formula  symmetry  system  theory  remark  volume per atom [Å³/atom]  experiment
cubic LaB₆ (lanthanum hexaboride)  Pm3̄m, No. 221  -0.75% uniaxial strain along [001]  optB88-vdW  -  10.2  unstrained LaB6 (Pm-3m): volume 10.26 Å³/atom (diffraction)
beta-tin(IV) nitride  -  -1.5% uniaxial strain along [0001]  DFT (PBEsol)  -  16.5  -
SrRuO3  Imma  -  SevenNet-0 (machine-learned potential)  -  12.6  SrRuO3 (Pnma): volume 12.08 Å³/atom (diffraction)
orthorhombic SrZrO₃ (SZO)  Amm2, No. 38  -  DFT (PBEsol)  -  14.2  SrZrO3 (Pnma): volume 13.79 Å³/atom (diffraction)
HfSSe  P3m1  -  rev-vdW-DF2  -  23.6  -
rhombohedral Re₆Co₂PbO₁₈  R3̄m, No. 166  -  PBE+U  -  13.7  -
PtGa2  P4/mmm  -  DFT-LDA  -  16.3  PtGa2 (Fm-3m): volume 17.21 Å³/atom (diffraction)
tetragonal WMoC  I4̄m2, No. 119  +0.8% uniaxial strain along [110]  SevenNet-l3i5 (machine-learned potential)  -  12.7  -
t-zirconium dioxide  -  -  PET-OMat-S (machine-learned potential)  -  11.6  volume 11.13 Å³/atom (diffraction)
trigonal Cr₂Te₃ (chromium(III) telluride)  P3̄1c, No. 163  +1% biaxial strain in the (0001) plane  CHGNet 0.3.0 (machine-learned potential)  -  25.9  unstrained Cr2Te3 (P-31c): volume 24.27 Å³/atom (diffraction)
hexagonal Rb₃Cl₂I  P6̄m2, No. 187  -  optB88-vdW  -  39.1  -
orthorhombic Zr₂CoAg  Amm2, No. 38  -0.5% biaxial strain in the (010) plane  DFT (PBE)  -  18.5  -
PdPtSbSn  P3m1  -  PET-OMAD-S (machine-learned potential)  -  20.1  -
Re3Mn3In2C2  Pmmm  -  DFT (PBEsol)  not the ground state  13.1  -
GaAlNP  Cm  -1.6% biaxial strain in the (001) plane  DFT (PBEsol)  -  14.8  -
tetragonal Be₃ZnS₂Se₂  I4/mmm, No. 139  -  DFT (PBE)  -  15.0  -